{"formula": "F₆MgNi", "sg": "#148", "xc": "DD-r2SCANH", "DD-r²SCANH E_g(min. direct) − E_g(fundamental) [eV]": 0.04}
{"formula": "CuKO₂", "sg": "#71", "xc": "r2SCAN+U", "compression modulus [GPa]": 41}
{"formula": "CrO₃V", "sg": "#161", "xc": "r2SCAN+U", "heat of formation [eV per atom]": -2.44}
{"formula": "zinc-blende Ge₀.₅Si₀.₅", "case": "temperature: 300, mass of: Si, mass: 33.0", "xc": "Boltzmann equation in r2SCAN+rVV10, with Si's mass set to 33", "relative coherence contribution to the lattice thermal conductivity at 300 K (BTE, r2SCAN, one element's mass changed) [%]": 0.00, "four-phonon contribution to the total scattering rate of heat-carrying phonons at 300 K with one element's mass modified (BTE, r2SCAN) [%]": 12.0, "mean free path above which phonons carry half of the heat at 300 K (Boltzmann transport equation, r²SCAN, altered mass for one element) [nm]": 798.9, "κ_ph,a (300 K, r2SCAN BTE, modified mass for one atomic species) [W/m·K]": 117.81, "κ_l,b (300 K, BTE, r2SCAN, mass substitution on one element) [W/m·K]": 117.81, "c-axis lattice thermal conductivity at 300 K from the Boltzmann transport equation in r2SCAN with the atomic mass of one element altered [W/m·K]": 117.81}
{"formula": "Fe₂O₄Pb", "sg": "#40", "xc": "r2SCAN+U", "heat of formation [eV per atom]": -1.55}
{"formula": "Bi₅La₃Ti", "sg": "#193", "case": "spin-orbit: if heavy", "xc": "Eliashberg theory (on r2SCAN's linear response, with PBEsol's spin-orbit correction)", "T_c from the isotropic Eliashberg equations using r2SCAN with any SOC correction applied [K]": 0.0, "anisotropic Eliashberg Tc with the r2SCAN functional (incl. SOC correction, if any) [K]": 0.3, "r2SCAN electron-phonon coupling constant λ including any spin-orbit correction": 0.40, "r2SCAN logarithmically averaged phonon energy ħω_log, with the spin-orbit coupling correction if any [meV]": 10.5, "electronic heat capacity coefficient calculated with r2SCAN, after any correction for spin-orbit interaction [mJ/(mol K²)]": 13.19, "λ_ep⟨(ħω)²⟩ [meV²]": 65}
{"formula": "cubic GeO₃Sr", "xc": "hybrid DFT (HSE06)", "calculated bandgap [eV]": 2.08, "experiment": "band gap = 2.7 eV (cubic perovskite)"}
{"formula": "MoO₆PbTi", "sg": "#143", "xc": "r2SCANh", "calculated bandgap [eV]": 3.09}
{"formula": "Ag₂SiTe₄Zn", "sg": "#82", "case": "temperature: 300, bands: hse06, carriers: electrons, doping: 19", "xc": "perturbation theory (r2SCAN)", "high-frequency dielectric constant used as input to AMSET": 9.3}
{"formula": "vaterite CCaO₃ (C2 model)", "xc": "DD-r2SCANH", "DD-r²SCANH E_g(min. direct) − E_g(fundamental) [eV]": 0.04}
{"formula": "Al₂La₃LiO₁₅Sr₂Ta₂", "sg": "#167", "xc": "r2SCAN with the gap of HSE06, with independent particles", "largest principal static electronic refractive index n(0)": 2.03, "Wemple–DiDomenico oscillator energy [eV]": 10.0}
{"formula": "As₂Hg", "sg": "#164", "xc": "hybrid DFT (HSE06)", "calculated minimum vertical gap between the valence and conduction bands [eV]": 1.57}
{"formula": "CoGaV₆", "sg": "#210", "xc": "DFT (r2SCAN)", "heat of formation [eV per atom]": -0.18}
{"formula": "Ca₂NNa₂", "sg": "#164", "xc": "r2SCAN+rVV10", "compression modulus [GPa]": 21}
{"formula": "cubic AsB", "sg": "#216", "case": "carriers: both", "xc": "full matrix elements in PBEsol, on HSE06's bands", "electron mobility calculated with full electron–phonon matrix elements [cm² V⁻¹ s⁻¹]": 1600, "full-matrix-element hole mobility [cm² V⁻¹ s⁻¹]": 2400}
{"formula": "Ti8C3N2", "sg": "C2/m", "xc": "DFT (r2SCAN)", "G [GPa]": 117, "elastic modulus [GPa]": 288}
{"formula": "OSc₂Se₂", "sg": "#12", "case": "temperature: 300", "xc": "r2SCAN+rVV10", "c-axis lattice thermal conductivity at 300 K from the Boltzmann transport equation with r2SCAN [W/m·K]": 3.23}
{"formula": "B19 IrW", "xc": "r2SCAN, from the Fermi surface", "mean plasma frequency [eV]": 6.58}
{"formula": "AlRbTe₂", "sg": "#140", "xc": "hybrid DFT (HSE06)", "calculated minimum vertical gap between the valence and conduction bands [eV]": 2.72}
{"formula": "Al₁₆Mg₅O₃", "sg": "#107", "xc": "DFT (r2SCAN)", "atomic volume [Å3/atom]": 15.1}
{"formula": "CdNb₂O₈Tl₄", "sg": "#5", "xc": "hybrid DFT (HSE06)", "atomic volume [Å3/atom]": 22.2}
{"formula": "InSe₂Tl", "sg": "#140", "xc": "r2SCAN+rVV10", "κ_L along the highest-κ direction at 300 K (r2SCAN, BTE) [W/m·K]": 1.42}
{"formula": "rock-salt BaO", "xc": "TASK", "calculated bandgap [eV]": 3.41, "experiment": "band gap = 3.95 eV"}
{"formula": "CsF₆Fe", "sg": "#148", "xc": "hybrid DFT (HSE06)", "heat of formation [eV per atom]": -2.19}